We ran r2SCAN on the rhenium ruthenium boride Re₂RuB₂ (space group P4/mbm) and found that its volume is 11 Å³ per atom.

When niobium (space group Fm-3m) is calculated with PBEsol, the density is 8.538 g/cm³, the mean distance to the nearest neighbour is 2.945 Å, the lattice constant a is 4.165 Å and the mean distance from the Nb site to its 12 nearest neighbours is 2.945 Å. Experiment gives Nb (Im-3m) a density of 8.56 g/cm³ (288 to 293 K).

We ran PBEsol on orthorhombic nickel germanide (uniaxial strain ε = -1.5% along [100]) and found that its volume is 13 Å³ per atom. In experiments on unstrained NiGe (Pnma), the volume is 13.40 Å³/atom (diffraction).

When LaAu₃SiAl (space group P2/m) (uniaxial strain ε = -4.5% along [100]) is calculated with optB88-vdW, the density of states within about 0.2 eV of the Fermi level is 0.384 states/eV per atom, the energy relative to the unstrained cell is 15.28 meV/atom and the uniaxial stress, positive in tension is -5.602 GPa.

When Si₂GeSn (space group P-4m2) (-1.2% equibiaxial strain in (001)) is calculated with PET-OMat-S (machine-learned potential) (remark: without LO-TO splitting), the top optical phonon is 369 cm⁻¹.

We ran PBE on a freestanding sheet of HfSnSe₂Te₂ and found that its lattice constant a is 3.875 Å, its lattice constant b is 7.026 Å, its mean distance to the nearest neighbour is 2.761 Å, its height between the outermost atoms is 3.428 Å, its shortest distance from Se to its first shell of neighbours is 2.627 Å and its longest distance from Se to its first shell of neighbours is 2.950 Å.

We ran PET-MAD-S 1.6 (machine-learned potential) on the Th-Cu-Sn compound ThCu₂Sn₂ (space group P4/nmm) and found that its volume is 21 Å³ per atom.

We ran vdW-DF-cx on molybdenum phosphide (space group Fm-3m) and found that its density of states within about 0.2 eV of the Fermi level is 1.231 states/eV per atom and its energy relative to the WC type structure is 689.5 meV/atom.